Simulation summary

- ordered Rb<sub>0.25</sub>Li<sub>0.75</sub>F (P-62c): r2SCAN0 calculated bandgap 9.25 eV
- Br2 Ni2 Se1 (P-3m1), double counting: following, kelvin: 600: PBEsol+DMFT at 600 K relative spectral weight of the magnetic ions at the poorer edge of that gap 50 %
- Pb2MgF6 (P-31m): DFT-r2SCAN volume 15.7 Å^3/atom
- F6 Mo1 Rb2 (I4/mmm): DFT-PBE magnetic moment per atom 0.00 μB/atom
- Co1 Cr2 O7 (R-3c): r2SCAN+U volume 16.0 Å^3/atom
- Mn1 Sb2 Yb1 (P4/nmm): DFT-r2SCAN maximum local magnetic moment 4.05 Bohr magnetons, μ_0M_s 0.00 T, abs(P(E<sub>F</sub>)) 0.0 %, E(lowest non-FM order) − E(FM) -201 meV per magnetic atom [experiment: Mn1 Sb2 Yb1 (orthorhombic Pnma): ordered moment 3.17 μB (single crystal, for Mn, single-crystal neutron diffraction)]
- PdTl2Pb5 (I4/m): DFT-r2SCAN volume 28.9 Å^3/atom
- K2ZnS2 (Ibam): r2SCAN+rVV10 formation energy -1.27 eV per atom
- CrSbTe3 (Pnma): r2SCAN+rVV10 volume 29.2 Å^3/atom
- Br6 Te1 Zr2 (C2/m): r2SCAN+rVV10 crystallographic density D<sub>x</sub> 4.52 g/cc, energy relative to competing phases 24 meV per atom, cohesion energy 4.07 eV per atom
- Ca2 La2 S5 (C2/m): DFT-PBE crystallographic density D<sub>x</sub> 3.39 g/cc, energy relative to competing phases 89 meV per atom, cohesion energy 5.17 eV per atom
- Ir1 Ni2 W1 (Pmn2<sub>1</sub>): DFT-r2SCAN volume 12.6 Å^3/atom